ZnRuZr2 (P4/mmm) was studied in r2SCAN, where its volume equals 17.9 A^3/atom.

ZnRhHfSc (P4mm) was studied in optB88-vdW, where its volume equals 17.7 A^3/atom.

Within PET-MAD-S 1.6 (machine-learned potential), AuKCsAs (Ama2) is found to have a volume of 33.8 A^3/atom.

Within PBEsol, ordered Sr2Si0.5Ge0.5O4 (F222) is found to have a volume of 15.4 A^3/atom.

SnScMg2 (P4/mmm) ((001) biaxial strain, ε = +2.4%) was studied in WC, where its volume equals 22.3 A^3/atom.

PdTa (P4/nmm) (under uniaxial strain of -1.6% in the [100] direction) was studied in r2SCAN, where its volume equals 16.3 A^3/atom.

Within PET-OMat-S (machine-learned potential), Sr2YScPt4Zn2 (C222) is found to have a volume of 22.5 A^3/atom.

CdF2 (P3m1) was studied in HSE06+D3(BJ), where its volume equals 13.8 A^3/atom. Experimentally, CdF2 (Fm-3m) has a volume of 13.03 Å³/atom (diffraction).

In2Ga3P3Bi2 (R3m) was studied in r2SCAN+SOC, where its volume equals 26.9 A^3/atom.

WZr3Si2 (Fmm2) was studied in PET-OMAD-S (machine-learned potential), where its volume equals 17.4 A^3/atom.

Hg3Cd4S6Se (R3m) (pressure: 1 GPa) was studied in r2SCAN, where its volume equals 25.7 A^3/atom.

Within MACE-MPA-0 (machine-learned potential), In3NAsSb (P3m1) is found to have a volume of 26.7 A^3/atom.

TaHfAsP (P-6m2) was studied in MACE-MPA-0 (machine-learned potential), where its volume equals 17.8 A^3/atom.

SrPt5 (P6/mmm) (-2.4% biaxial strain in the (10-10) plane) was studied in PBEsol, where its volume equals 17.9 A^3/atom. Experiment gives unstrained SrPt5 (P6/mmm) a volume of 18.35 Å³/atom (diffraction).

Ir5Mo (Cmmm) (pressure: 12 GPa) was studied in PET-OMat-S (machine-learned potential), where its volume equals 14.2 A^3/atom.

Within PET-MAD-S 1.6 (machine-learned potential), ZnAgKSeS (P-1) is found to have a volume of 25.7 A^3/atom.

Within optPBE-vdW, Cu3SbS4 (P-43m) is found to have a volume of 20.4 A^3/atom. In the lab, Cu3SbS4 (I-42m) shows a volume of 19.55 Å³/atom (diffraction).

AgPt3PdSr (R3m) was studied in HSE06, where its volume equals 18.5 A^3/atom.

BSe (R-3m) was studied in rev-vdW-DF2, where its volume equals 16.3 A^3/atom.

Ga2MnBaGe (P4/mmm) ((100) biaxial strain, ε = +1.2%) was studied in N12, where its volume equals 20.5 A^3/atom.

Within HSE06, Ru2MoNb3 (Cmmm) is found to have a volume of 15.8 A^3/atom.

Within HSEsol, GaZnTiLi (Pmmm) is found to have a volume of 14.7 A^3/atom.

MgZn3Zr4Rh4 (I4mm) (-1.6% uniaxial strain along [001]) was studied in HSE12s, where its volume equals 16.6 A^3/atom.

In4Al2NSb5 (Pm) was studied in r2SCAN, where its volume equals 29.3 A^3/atom.

Within r2SCAN, CoSrO6Cl (P312) is found to have a volume of 11.6 A^3/atom.

Within PET-MAD-S 1.6+D3(BJ) (machine-learned potential), ZnBa2H6 (P-3m1) ((0001) biaxial strain, ε = -1.2%) is found to have a volume of 12.8 A^3/atom.

VAg3Te4 (P-43m) ((110) biaxial strain, ε = +1%) was studied in HSE06, where its volume equals 34.6 A^3/atom.

RuC2 (Immm) was studied in r2SCAN+rVV10, where its volume equals 9.2 A^3/atom.

Within PBEsol, Al2GaBN4 (I-4) ((001) biaxial strain, ε = -3%) is found to have a volume of 9.1 A^3/atom.

PtRh2Nb3 (P4/mmm) was studied in HSE06, where its volume equals 15.6 A^3/atom.

Ti2N (P-3m1) was studied in r2SCAN+SOC, where its volume equals 12.3 A^3/atom. When Ti2N (I41/amd) is measured, the volume is 12.58 Å³/atom (diffraction).

Within HSE06, PdPtYLa (Amm2) is found to have a volume of 23.9 A^3/atom.